Calculated properties

crystal  space group  experiment  functional  K_0 [GPa]
MgTe  F-43m  -  r2SCAN+rVV10  38
WMo6  #139  -  DFT-r2SCAN  280
SrLaBi  I4/mmm  -  r2SCAN+rVV10  36
Sc2CrRh5B2  #127  -  DFT-r2SCAN  199
double perovskite Ba2LuIrO6  -  -  DFT-r2SCAN  158
chalcopyrite ZnSiP2  I-42d  bulk modulus 97.5 GPa (powder)  DFT-r2SCAN  94
HfZr4N5  I4/m  -  DFT-r2SCAN  267
K2Co3(SO4)3(OH)2·2H2O  Cmc21  -  r2SCAN+U  47
Y5Fe  #12  -  DFT-r2SCAN  43
ScPtAl4Ge2  #166  -  DFT-r2SCAN  97
CaZnAs  #12  -  DFT-r2SCAN  56
Ti2Se3  #167  -  DFT-r2SCAN  84
La2Zn7Sn  #115  -  DFT-r2SCAN  75
SrZrBi2  #166  -  r2SCAN+rVV10  52
SrMgAuGa2  #44  -  DFT-r2SCAN  61
ScHfPSe  #160  -  DFT-r2SCAN  106
NbSi  P213  -  DFT-r2SCAN  182
Ca2Mg5As3N2  #139  -  DFT-r2SCAN  76
CuCrO4  #74  -  r2SCAN+rVV10  69
Sc4Ru2RhIn  #166  -  DFT-r2SCAN  128
BaNiSn6  #166  -  DFT-r2SCAN  54
ZrNiAl5  P4/mmm  -  DFT-r2SCAN  117
Cu2ZnSiSe4  I-4  -  DFT-r2SCAN  71
Nb6RhAl  #200  -  DFT-r2SCAN  190